DFT results

compound & symmetry & functional & result & lab value \\
\hline
AmK$_{5}$P$_{4}$Ta & Cc & r2SCAN+rVV10 & μ_Am 6.49 μ_B; μ_Ta 0.05 μ_B & - \\
MnO$_{3}$V & Cmcm & r2SCAN+U & μ_Mn 4.01 μ_B; μ_V 0.83 μ_B & - \\
Cs2PuBr4 & I4/mmm & r2SCAN+rVV10 & μ_Pu 5.42 μ_B & - \\
CoNi3 & Pmmm & r2SCAN & μ_Co 2.02 μ_B & CoNi3 (alloy, Fm-3m): ordered moment 1.9 μB (for Co, neutron diffuse scattering) \\